HSE06+D3 run on layered perovskite RuSr2O4 finished: V/N = 13.3 Å3/atom [measured: volume 13.63 Å³/atom (295 K, diffraction)]
r²SCAN0 run on α-Cr2O3 finished: calculated energy gap = 6.13 eV [measured: band gap 3.3 eV (mostly optical)]
PBE+U run on TbMnO3 [Pnma] (remark: 4f moments left out) finished: m_spin(Mn) = 3.39 μ_B [measured: ordered moment 3.95 μB (for Mn, the largest moment in an elliptical cycloid, at 12 K, by neutron diffraction, on a powder)]
HSEsol run on In2BP3O12 [P63/m] finished: calculated direct gap E_g^dir = 6.19 eV
revPBE+D3, Reuss's bound, as under hydrostatic pressure run on TiOCl [Pmmn] finished: bulk modulus B = 35 GPa [measured: bulk modulus 31 GPa (orthorhombic layered oxyhalide, ambient-pressure phase, 300 K, synchrotron x-ray powder diffraction)]
HSE06 hybrid DFT run on rock-salt LaP [Fm-3m] finished: calculated direct gap E_g^dir = 0.50 eV
HSE06 hybrid DFT run on Hg7InS6Cl5 [P-1] finished: calculated direct gap E_g^dir = 2.57 eV
r²SCAN+D3 run on ZrCuRbSe3 [Cmcm] finished: V/N = 24.8 Å3/atom
r²SCAN0 run on orthorhombic Cr3C2 (remark: in its own antiferromagnetic order) finished: magnetization M = 0.00 μB per atom
rev-vdW-DF2 run on AuRbI3 [C2/m] finished: V/N = 40.0 Å3/atom [measured: volume 40.85 Å³/atom (295 K, diffraction)]
DFT-LDA run on green phase CuEr2BaO5 finished: optical permittivity ε_opt = 8.64
RPBE run on monoclinic LaPO4 finished: elastic constant C33 = 102 GPa, elastic constant C44 = 37.6 GPa, elastic constant C66 = 40.7 GPa